Computed values

Q: What does DFT-LDA give for Sn2Ge5Se7 [C2/m] (remark: doubtful: it includes the strain energy of another functional's geometry)?
A: The formation energy is -0.25 eV/atom.

Task: estimate the r²SCAN result for NbWO5 [Pmc21].
Answer: calculated band gap 0.00 eV

Task: estimate the GGA-PBEsol result for Ba8Bi4OH2 [I4/mmm].
Answer: bulk modulus 34 GPa

Task: estimate the GGA-PBEsol result for V2CSi [R-3m].
Answer: density of states within about 0.2 eV of the Fermi level 0.958 states/eV per atom and mean Fermi velocity 2.881 10⁵ m/s

Task: estimate the PET-OMat-S (machine-learned potential) result for Sc2GaN3 [I4/mmm].
Answer: bulk modulus 189 GPa

Q: What does GGA-PBEsol give for BaSrMo2O6 [P4/mmm] (+2% biaxial strain in the (110) plane)?
A: The strain normal to the (110) plane is -1.571 %.

Q: What does PET-OMAD-S (machine-learned potential) give for GeSi5N8 [Pm] (-2% biaxial strain in the (010) plane)?
A: The volume is 10.5 Å³/atom.

Q: What does HSE give for ScGaO3 [R32]?
A: The calculated smallest direct gap is 5.745 eV.

Q: What does GW (G0W0@PBE) give for BaTiO3 [Amm2]?
A: The calculated band gap is 3.72 eV.
Experimentally, BaTiO3 (P4mm) has a band gap of 3.2 eV.

Q: What does GGA-PBE give for Ni6InSn [P4/mmm]?
A: The formation energy is -0.12 eV/atom.

Q: What does MACE-MPA-0 (machine-learned potential) give for alpha-GeTe [R3m]?
A: The lowest optical phonon at the zone centre (negative if imaginary) is 109.5 cm⁻¹.

Task: estimate the GGA-PBE result for zirconium orthosilicate (ZrSiO4) [P-3m1].
Answer: calculated band gap 3.97 eV
When ZrSiO4 (amorphous) is measured, the band gap is 6.0 eV.

Task: estimate the GGA-PBEsol result for NaBrF2 [R-3m].
Answer: density 3.174 g/cm³, mean distance to the nearest neighbour 2.029 Å, lattice constant a 5.527 Å, lattice constant c 8.360 Å and mean distance from the Br site to its 2 nearest neighbours 1.967 Å

Q: What does GGA-PBEsol give for indium(I) oxide (In2O) [Pn-3m]?
A: The volume is 21.2 Å³/atom.

Task: estimate the GGA-PBEsol result for InGaAlAs3 [Cm].
Answer: calculated band gap 0.51 eV

Task: estimate the GGA-PBEsol result for Ba2FeNbO6 [P4/mmm] (+1.6% biaxial strain in the (110) plane, other dimensions held).
Answer: mean distance to the nearest neighbour 2.151 Å, shortest distance from Ba to its first shell of neighbours 2.784 Å and longest distance from Ba to its first shell of neighbours 3.027 Å